Task: estimate the HSE06@PBE result for a (1 0 0) slab of tetragonal AlTaO$_{4}$ (aluminium tantalate) [#119] (5.7 Å film).
Answer: calculated smallest direct gap 3.905 eV

Task: estimate the PBE+D3 result for the (11-20) surface of Cd2Zn3S3Te2 [R3m] (4.1 Å film).
Answer: calculated smallest direct gap 2.554 eV

Q: What does HSE03 give for wurtzite beryllium selenide [#186]?
A: The calculated smallest direct gap is 4.732 eV.
In the lab, BeSe (zincblende, F-43m) shows a smallest direct gap of 5.5 eV (direct gap at zone centre).

Q: What does DFT-PBE give for a K2NiF4-type cesium tetrachlorocadmate(1 0 0) slab (10.8 Å film)?
A: The calculated smallest direct gap is 3.505 eV.

Q: What does PBE0@PBE give for a sheet of monoclinic ordered Hf$_{0.5}$Zr$_{0.5}$S$_{2}$ [#12] (3 layers)?
A: The calculated smallest direct gap is 2.633 eV.

Task: estimate the DFT-r2SCAN result for orthorhombic ordered Mg$_{0.5}$Zn$_{0.5}$O [#65].
Answer: calculated smallest direct gap 2.596 eV
As measured, Mg0.5Zn0.5O (alloy, P63mc) has a band gap of 4.5 eV (film).

Task: estimate the HSE06@PBE result for a monoclinic ordered Al$_{0.25}$Ga$_{0.75}$N(0 1 0) slab [#8] (8.0 Å film).
Answer: calculated smallest direct gap 3.039 eV
Measurements on Al0.25Ga0.75N (alloy, P63mc) find a band gap of 3.95 eV (film, 106 nm, 300 K, spectroscopic ellipsometry).

Task: estimate the DFT (LDA) result for a trigonal As$_{2}$Be$_{2}$Ca(11$\bar{2}$0) slab [#164] (7.6 Å film).
Answer: calculated smallest direct gap 1.779 eV